Computed values

r2SCAN+U predicts that MnVO4 in Cmmm has a largest atomic moment of 2.75 μB, a magnetisation of 0.81 T, a size of the spin polarisation at Fermi level of 100 % and a lead of parallel spins over the best other order of 11 meV per magnetic atom. r2SCAN+U+rVV10 gives inverse spinel cobalt gallate in Imma a largest atomic moment of 2.58 μB, a magnetisation of 0.00 T and a lead of parallel spins over the best other order of -8 meV per magnetic atom. r2SCAN+rVV10 gives RuOCl$_{3}$ in P4$_{2}$/mnm a largest atomic moment of 1.04 μB, a magnetisation of 0.00 T and a lead of parallel spins over the best other order of -142 meV per magnetic atom. r2SCAN+U gives NiKP$_{3}$O$_{9}$ in R3 (remark: the magnetic order is undecided) a largest atomic moment of 1.75 μB, a magnetisation of 0.11 T and a lead of parallel spins over the best other order of 0.0 meV per magnetic atom. r2SCAN+U gives the manganese oxide Mn$_{5}$O$_{8}$ in C2/m a largest atomic moment of 4.10 μB, a magnetisation of 0.00 T and a lead of parallel spins over the best other order of -1 meV per magnetic atom. Experimentally, Mn5O8 (C2/m) has an ordered moment of 3.8 μB (for Mn, 9 K, neutron powder diffraction). DFT (PBE) gives the cesium manganese sulfide Cs$_{2}$MnS$_{2}$ in Ibam a largest atomic moment of 3.83 μB, a magnetisation of 0.00 T and a lead of parallel spins over the best other order of -243 meV per magnetic atom. r2SCAN meta-GGA predicts that the sodium iron cobalt arsenide NaFeCoAs$_{2}$ in P4/nmm has a largest atomic moment of 2.86 μB, a magnetisation of 0.04 T, a size of the spin polarisation at Fermi level of 25 % and a lead of parallel spins over the best other order of -314 meV per magnetic atom. r2SCAN meta-GGA predicts that Co$_{3}$GaSn$_{2}$ intermetallic in P6/mmm has a largest atomic moment of 1.18 μB, a magnetisation of 0.00 T, a size of the spin polarisation at Fermi level of 0.0 % and a lead of parallel spins over the best other order of -28 meV per magnetic atom. r2SCAN meta-GGA gives K2MnF6 in P63mc a largest atomic moment of 2.44 μB, a magnetisation of 0.27 T and a lead of parallel spins over the best other order of 0.0 meV per magnetic atom. DFT (PBE) gives Mn6Fe6Si5 in I4/mmm a largest atomic moment of 2.58 μB, a magnetisation of 0.53 T, a size of the spin polarisation at Fermi level of 29 % and a lead of parallel spins over the best other order of -25 meV per magnetic atom. r2SCAN meta-GGA gives Co2As in P4/nmm a largest atomic moment of 1.68 μB, a magnetisation of 0.00 T, a size of the spin polarisation at Fermi level of 0.0 % and a lead of parallel spins over the best other order of -51 meV per magnetic atom. r2SCAN+rVV10 gives NiVCl6 in R-3 a largest atomic moment of 1.55 μB and a lead of parallel spins over the best other order of -20.5 meV per magnetic atom. r2SCAN meta-GGA gives CeNb4Ru5 in P4/m (remark: the magnetic order is undecided) a largest atomic moment of 0.64 μB, a magnetisation of 0.08 T, a size of the spin polarisation at Fermi level of 23 % and a lead of parallel spins over the best other order of 1 meV per magnetic atom. HSE06 hybrid DFT predicts that hexagonal cesium trichlorovanadate(II) in P6$_{3}$/mmc has a largest atomic moment of 2.45 μB and a magnetisation of 0.00 T. Experiment gives it an ordered moment of 1.9 μB (CsNiCl3 type, single crystal, for V, extrapolated to 0 K). r2SCAN meta-GGA gives the lithium chromium manganese phosphide Li$_{7}$Cr$_{2}$Mn$_{4}$P$_{6}$ in P1 a largest atomic moment of 3.74 μB, a magnetisation of 0.00 T and a size of the spin polarisation at Fermi level of 0.0 %. DFT (PBE) gives the beryllium aluminum chromium oxide Be$_{2}$AlCrO$_{5}$ in Cc a largest atomic moment of 2.38 μB, a magnetisation of 0.45 T and a lead of parallel spins over the best other order of 1 meV per magnetic atom.